Crystal	Symmetry	experiment	Method	Remark	Result
orthorhombic bismuth molybdenum oxide (Bi2MoO6)	Aea2, No. 41	Bi2MoO6 (gamma, Pca21): highest zone-centre phonon = 853 cm⁻¹ (powder, Raman)	r²SCAN	without LO-TO splitting	highest phonon wavenumber at q = 0 (without LO–TO splitting) 953 1/cm
cubic intermetallic LiZrCd2	Fm-3m, No. 225	-	r²SCAN	-	atomic volume 19.9 Å³/atom